Calculated properties

When the vanadium zirconium carbide VZrC$_2$ (P$\bar{6}$m2) is calculated with DFT (PBEsol), the mean atomic volume is 12.7 Å³/atom.
When C1 Hf1 N2 Zr2 (I4/mmm) is calculated with MACE-MPA-0 (machine-learned potential), the mean atomic volume is 12.3 Å³/atom.
When Al3 P2 Sb1 (I$\bar{4}$m2) (+1.6% biaxial strain in the (001) plane) is calculated with PET-OMat-S+D3(BJ) (machine-learned potential), the mean atomic volume is 23.2 Å³/atom.
When intermetallic YGa$_2$ (P6/mmm) (at 2 GPa) is calculated with PET-OMat-S (machine-learned potential), the mean atomic volume is 20.5 Å³/atom. Experiment gives YGa2 (P6/mmm) at ambient pressure a volume of 21.10 Å³/atom (diffraction).
When YPd2Si2 (I4/mmm) is calculated with DFT (PBEsol), the mean atomic volume is 16.6 Å³/atom.
When ordered AlAs$_{0.5}$Sb$_{0.5}$ (P$\bar{4}$m2) (+1% biaxial strain in the (001) plane) is calculated with PET-OMat-S (machine-learned potential), the mean atomic volume is 27.0 Å³/atom.
When the cadmium telluride CdTe (+2.4% biaxial strain in the (001) plane) is calculated with DFT (PBE), the mean atomic volume is 37.0 Å³/atom. In the lab, unstrained CdTe (F-43m) shows a volume of 34.01 Å³/atom (diffraction).
We ran DFT (PBEsol) on Ga3 N1 P2 (P3m1) and found that its mean atomic volume is 17.1 Å³/atom.
We ran PET-OMat-S (machine-learned potential) on intermetallic TiTaW$_2$ (P4mm) and found that its mean atomic volume is 16.7 Å³/atom.
When the nickel oxide Ni$_3$O (P6$_3$22) is calculated with r2SCAN meta-GGA (remark: doubtful), the mean atomic volume is 10.4 Å³/atom.
We ran DFT (PBEsol) on the calcium copper nitride CaCuN (P6$_3$/mmc) and found that its mean atomic volume is 13.0 Å³/atom.
We ran PET-MAD-S 1.6+D3(BJ) (machine-learned potential) on cubic CaF$_2$ and found that its mean atomic volume is 13.4 Å³/atom. Experiment gives it a volume of 13.59 Å³/atom (298 K, diffraction).
We ran PET-OMAD-S (machine-learned potential) on B2 ScAg and found that its mean atomic volume is 19.3 Å³/atom. Measurements on it find a volume of 19.86 Å³/atom (diffraction).
We ran DFT (PBE) on ferroelectric LiNbO$_3$ (at 16 GPa) and found that its mean atomic volume is 9.7 Å³/atom. Experiment gives LiNbO3 (R3c) at ambient pressure a volume of 10.61 Å³/atom (293 K, diffraction).
When ordered Ga$_{0.5}$Al$_{0.5}$P (R3m) is calculated with GFN1-xTB (tight binding), the mean atomic volume is 21.9 Å³/atom.
When intermetallic VGa$_2$ (P6/mmm) is calculated with DFT (PBE), the mean atomic volume is 14.9 Å³/atom.
We ran DFT (PBEsol) on the beryllium zinc selenide BeZnSe$_2$ (R3m) (+1% biaxial strain in the (0001) plane) and found that its mean atomic volume is 19.9 Å³/atom.
We ran GFN1-xTB (tight binding) on the titanium nitride TiN (at 7.5 GPa) and found that its mean atomic volume is 8.9 Å³/atom. In the lab, TiN (Fm-3m) at ambient pressure shows a volume of 9.51 Å³/atom (diffraction).
We ran MACE-MPA-0 (machine-learned potential) on As1 Nb1 Si1 (P4/nmm) (+2% biaxial strain in the (001) plane) and found that its mean atomic volume is 16.9 Å³/atom. When unstrained As1 Nb1 Si1 (P4/nmm) is measured, the volume is 16.04 Å³/atom (diffraction).
When intermetallic PtIn$_2$ (Fm$\bar{3}$m) is calculated with DFT (PBEsol), the mean atomic volume is 21.6 Å³/atom. As measured, it has a volume of 21.48 Å³/atom (diffraction).
When the indium nitride InN (+1.2% biaxial strain in the (0001) plane) is calculated with TPSS, the mean atomic volume is 16.2 Å³/atom. Experiment gives unstrained InN (P63mc) a volume of 15.39 Å³/atom (diffraction).
We ran DFT (PBE) on 3C-SiC and found that its mean atomic volume is 10.4 Å³/atom. In the lab, SiC (F-43m) shows a volume of 10.35 Å³/atom (diffraction).
We ran DFT (PBEsol) on intermetallic AgAu (P4/mmm) and found that its mean atomic volume is 16.7 Å³/atom.
We ran r2SCAN meta-GGA on orthorhombic NiSi (Pnma) and found that its mean atomic volume is 11.9 Å³/atom. In the lab, it shows a volume of 12.15 Å³/atom (diffraction).